First-principles data

Compound, Space group, System, observed, Functional, Remark, Result
Mn2Pd3Ag4Au2, C2/m, no spin, -, DFT (PBEsol), -, density of states N(E) averaged over approximately E_F ± 0.4 eV 1.496 states/eV per atom; energy relative to the FM-initialized state 1890 meV per Mn atom
TaV3B4, Cm, Cm order, -, BEEF-vdW, -, density of states N(E) averaged over approximately E_F ± 0.4 eV 0.327 states/eV per atom
zirconium titanium cobalt silicide (Zr2TiCo2Si3), "Cmc2_1, no. 36", +2% (001) biaxial strain, -, r2SCAN meta-GGA, -, density of states N(E) averaged over approximately E_F ± 0.4 eV 0.749 states/eV per atom; energy relative to the unstrained structure 12.70 meV/atom; direction-averaged in-plane stress σ_ip (positive for tension) 6.635 GPa
nickel boride (Ni5B2), "Cmmm, no. 65", antiferromagnetic order between adjacent (100) planes, -, DFT (PBEsol), doubtful: a label or description may not fit the structure that was computed, density of states N(E) averaged over approximately E_F ± 0.4 eV 0.951 states/eV per atom; maximum site-projected spin moment 0.292 Bohr magnetons; E − E(FM start) 1.25 meV per Ni atom
Mn4CoRh7Al4, P-43m, on the lattice of Mn4CoCu7Al4, -, r2SCAN meta-GGA, -, density of states N(E) averaged over approximately E_F ± 0.4 eV 0.489 states/eV per atom; DOS spin polarization near E_F 64.55 %; maximum site-projected spin moment 3.510 Bohr magnetons
copper gallium sulfide (Cu2Ga2S5), "P6_3/mmc, no. 194", -, -, r2SCAN+rVV10, -, density of states N(E) averaged over approximately E_F ± 0.4 eV 0.461 states/eV per atom
NbW3Se7Te, "P3m1, no. 156", -3% strain applied along the [1-100] axis, -, r2SCAN+D3(BJ), -, density of states N(E) averaged over approximately E_F ± 0.4 eV 0.253 states/eV per atom; energy relative to the unstrained structure 8.130 meV/atom; applied uniaxial stress (σ > 0 for tension) -3.813 GPa
zirconium aluminum oxide (Zr2AlO5), "Cmcm, no. 63", -, -, HSE06 hybrid DFT, -, density of states N(E) averaged over approximately E_F ± 0.4 eV 0.161 states/eV per atom
Mn16SnGe, C2/m, -, -, HSE06 hybrid DFT, -, density of states N(E) averaged over approximately E_F ± 0.4 eV 0.517 states/eV per atom
Mg-Pt-Al-Ga compound Mg2Pt4AlGa3, "Fmm2, no. 42", -, -, DFT-LDA, -, density of states N(E) averaged over approximately E_F ± 0.4 eV 0.354 states/eV per atom
Hf-Ti-Zn-Al compound HfTi2Zn2Al2, "C2/m, no. 12", +1.5% (001) biaxial strain, -, WC, -, density of states N(E) averaged over approximately E_F ± 0.4 eV 0.769 states/eV per atom
In4Al2N3As3, P3m1, -, -, r2SCAN meta-GGA, -, density of states N(E) averaged over approximately E_F ± 0.4 eV 0.100 states/eV per atom
Fe-Co-Pd compound FeCo9Pd2, "P3m1, no. 156", -, -, DFT-LDA, -, density of states N(E) averaged over approximately E_F ± 0.4 eV 1.172 states/eV per atom; DOS spin polarization near E_F -32.73 %; maximum site-projected spin moment 2.434 Bohr magnetons
scandium iron germanide (ScFeGe), "I4/mmm, no. 139", antiferromagnetic order between adjacent (001) planes, "ScFeGe (P-62m): ordered moment 0.53 μB (for Fe, at 4 K, by neutron diffraction, on a single crystal)", r2SCAN meta-GGA, doubtful: it relaxed to a cell whose proportions differ from the given one's by over 8%, density of states N(E) averaged over approximately E_F ± 0.4 eV 0.729 states/eV per atom; maximum site-projected spin moment 2.804 Bohr magnetons; energy difference E − E(FM start) 0.59 meV per Fe atom
TaWS2Se2, Pm, -, -, HSE06+D3(BJ), -, density of states N(E) averaged over approximately E_F ± 0.4 eV 0.228 states/eV per atom
silver thallium gallium selenide (Ag3TlGa2Se6), "C2/m, no. 12", -, -, DFT (PBEsol), -, density of states N(E) averaged over approximately E_F ± 0.4 eV 0.412 states/eV per atom
La-Ni compound La2Ni17, "R-3m, no. 166", -, -, DFT (PBEsol), -, density of states N(E) averaged over approximately E_F ± 0.4 eV 1.453 states/eV per atom; DOS spin polarization near E_F -42.91 %; VRH shear modulus G 77.40 GPa; polycrystalline Young's modulus (Hill) 201.3 GPa; stiffness matrix element C11 275.9 GPa; stiffness matrix element C12 119.4 GPa
In6PBi2Sb3, Cm, -, -, MS1, -, density of states N(E) averaged over approximately E_F ± 0.4 eV 0.088 states/eV per atom
Hf6SnBi2, P-62m, P-62m order with 42% unlike pairs, -, r2SCAN+SOC, -, density of states N(E) averaged over approximately E_F ± 0.4 eV 0.593 states/eV per atom
molybdenum oxide (MoO2), "Pa-3, no. 205", -, -, optB88-vdW, -, density of states N(E) averaged over approximately E_F ± 0.4 eV 0.490 states/eV per atom; DOS spin polarization near E_F 21.99 %; maximum site-projected spin moment 1.538 Bohr magnetons
Ag4IrPtNi2Al8, "Fmm2, no. 42", -, -, DFT-LDA, -, density of states N(E) averaged over approximately E_F ± 0.4 eV 0.306 states/eV per atom
TaVIr2, I4mm, -, -, r2SCAN+rVV10, -, density of states N(E) averaged over approximately E_F ± 0.4 eV 0.890 states/eV per atom
CuSbAs, "P2_13, no. 198", at 1 GPa, -, DFT (PBEsol), -, density of states N(E) averaged over approximately E_F ± 0.4 eV 0.412 states/eV per atom
ordered CuS0.5Te0.5, "R3m, no. 160", -, -, DFT (PBEsol), -, density of states N(E) averaged over approximately E_F ± 0.4 eV 0.693 states/eV per atom